When a random alloy of MoₓTa₁₋ₓSe₂ (x = 0.5) (space group P6₃/mmc, hexagonal) is calculated with r²SCAN+rVV10, the formation enthalpy is -0.8 eV/atom.

When strontium gallate (space group P2₁/c, monoclinic) is calculated with r2SCAN meta-GGA, the formation enthalpy is -2.5 eV/atom.

We ran r2SCAN meta-GGA on strontium yttrium tantalate (space group I4/m, tetragonal) and found that its formation enthalpy is -3.5 eV/atom.

When a random alloy of (VₓGa₁₋ₓ)₂O₃ (x = 0.875) (space group C2/c, monoclinic) is calculated with r²SCAN+U, the formation enthalpy is -2.5 eV/atom.

When a random alloy of Y5Ir1.5Rh0.5In4 (space group Pbam) is calculated with r2SCAN meta-GGA, the formation enthalpy is -0.8 eV/atom.

We ran r2SCAN meta-GGA on In₃AlO₆ (space group R3̄, rhombohedral) and found that its formation enthalpy is -2.2 eV/atom.

We ran r²SCAN+U on a random alloy of Sr2V0.25Rh0.75O4 (space group I4/mmm) and found that its formation enthalpy is -2.5 eV/atom.

We ran r2SCAN meta-GGA on Hf₄TiN₄ (space group I4/m, tetragonal) and found that its formation enthalpy is -1.7 eV/atom.

We ran r2SCAN meta-GGA on a random alloy of Sr(BiₓSb₁₋ₓ)₂O₆ (x = 0.75) (space group P3̄1m, trigonal) and found that its formation enthalpy is -1.6 eV/atom.

When In2Sn2S5 (space group C2/m) is calculated with r²SCAN+rVV10, the formation enthalpy is -0.6 eV/atom.

When a random alloy of ZrₓNb₁₋ₓO₂ (x = 0.875) (space group P2₁/c, monoclinic) is calculated with r2SCAN meta-GGA, the formation enthalpy is -3.6 eV/atom.

We ran r²SCAN+rVV10 on Tl₂ZrSeS₂ (space group P2₁/m, monoclinic) and found that its formation enthalpy is -1.1 eV/atom.

When a random alloy of Hf0.733Sm0.267N (space group Fm-3m) is calculated with r2SCAN meta-GGA, the formation enthalpy is -1.8 eV/atom.

We ran r2SCAN meta-GGA on a random alloy of Zr₁₋ₓHfₓ (x = 0.25) (space group P6₃/mmc, hexagonal) and found that its formation enthalpy is 0.0 eV/atom.

When a random alloy of MgTi0.375Ge0.625O3 (space group R-3) is calculated with r2SCAN meta-GGA, the formation enthalpy is -2.7 eV/atom.

We ran r2SCAN meta-GGA on a random alloy of AlRhO₃ (space group R3̄c, rhombohedral) and found that its formation enthalpy is -2.0 eV/atom.

When a random alloy of LuNi0.5Co0.5O3 (space group Pnma) is calculated with r²SCAN+U, the formation enthalpy is -2.5 eV/atom.

We ran r2SCAN meta-GGA on CaCu5-type EuCu₅ and found that its formation enthalpy is -0.1 eV/atom.

When InSnTe3 (space group C2/m) is calculated with r²SCAN+rVV10, the formation enthalpy is -0.3 eV/atom.

When a random alloy of YₓIn₁₋ₓTaO₄ (x = 0.9) (space group P2/c, monoclinic) is calculated with r2SCAN meta-GGA, the formation enthalpy is -3.5 eV/atom.

We ran r²SCAN+U on Sr₆YFe(BO₃)₆ (space group R3̄, rhombohedral) and found that its formation enthalpy is -3.1 eV/atom.

We ran r2SCAN meta-GGA on TiNi3-type ThPd3 (space group P63/mmc) and found that its formation enthalpy is -0.9 eV/atom. In the lab, it shows a formation enthalpy of -344 kJ/mol, or -0.892 eV per atom (give or take 0.033, by high-temperature direct synthesis calorimetry).

When a random alloy of NbSbO₅ (space group C2/c, monoclinic) is calculated with r2SCAN meta-GGA, the formation enthalpy is -2.2 eV/atom.

We ran r2SCAN meta-GGA on Cr₃CAs (space group Cmcm, orthorhombic) and found that its formation enthalpy is -0.1 eV/atom.

We ran r2SCAN meta-GGA on a random alloy of CuGaₓB₁₋ₓSe₂ (x = 0.5) (space group I4̄2d, tetragonal) and found that its formation enthalpy is -0.4 eV/atom.

We ran r2SCAN meta-GGA on a random alloy of Y₅Si₁.₅Ga₁.₅ (space group P6₃/mcm, hexagonal) and found that its formation enthalpy is -0.7 eV/atom.

When NbNiTe₂ (space group P2₁/c, monoclinic) is calculated with r²SCAN+rVV10, the formation enthalpy is -0.5 eV/atom.

When a random alloy of MnₓSc₁₋ₓIrSi (x = 0.25) (space group Pnma, orthorhombic) is calculated with r2SCAN meta-GGA, the formation enthalpy is -1.1 eV/atom.

When a random alloy of MgₓZn₁₋ₓSe (x = 0.244) (space group F4̄3m, cubic) is calculated with r²SCAN+rVV10, the formation enthalpy is -1.0 eV/atom.

When Ta₄AlC₃ MAX phase is calculated with r2SCAN meta-GGA, the formation enthalpy is -0.6 eV/atom.

We ran r2SCAN meta-GGA on Ti₄C₃O (space group R3̄m, rhombohedral) and found that its formation enthalpy is -1.5 eV/atom.

We ran r2SCAN meta-GGA on a random alloy of Mn₅Si₁.₅Ge₁.₅ (space group P6₃/mcm, hexagonal) and found that its formation enthalpy is -0.3 eV/atom.